{"formula": "GaTaO4", "sg": "Cmmm", "case": "+3% uniaxial strain along [010], other dimensions held", "xc": "SevenNet-l3i5 (machine-learned potential)", "energy relative to the unstrained cell [meV/atom]": 6.343, "uniaxial stress, positive in tension [GPa]": 5.589}
{"formula": "Ga4NP2Sb", "sg": "Pmm2, No. 25", "xc": "HSE", "remark": "without LO-TO splitting", "top optical phonon [cm⁻¹]": 449}
{"formula": "WO3", "sg": "P4/nmm", "experiment": "volume = 13.83 Å³/atom (diffraction)", "xc": "HSEsol", "volume [Å³ per atom]": 13.6}
{"formula": "Ba2TiPbO6", "sg": "Fm-3m, No. 225", "xc": "r²SCAN", "remark": "without LO-TO splitting", "top optical phonon [cm⁻¹]": 733}
{"formula": "LiTaN2", "sg": "I-42d, No. 122", "case": "lattice fixed to that of LiVN2", "xc": "PET-MAD-S 1.6 (machine-learned potential)", "remark": "without LO-TO splitting", "top optical phonon [cm⁻¹]": 874}
{"formula": "Ta5Pd", "sg": "Cmmm, No. 65", "xc": "DFT-LDA", "density of states within about 0.4 eV of the Fermi level [states/eV per atom]": 0.920}
{"formula": "HgZn3Se4", "sg": "P-43m", "xc": "PET-OMAD-S (machine-learned potential)", "remark": "without LO-TO splitting", "top optical phonon [cm⁻¹]": 210}
{"formula": "germanium diarsenide (GeAs2)", "sg": "Pa-3, No. 205", "xc": "r²SCAN", "density of states within about 0.4 eV of the Fermi level [states/eV per atom]": 0.333}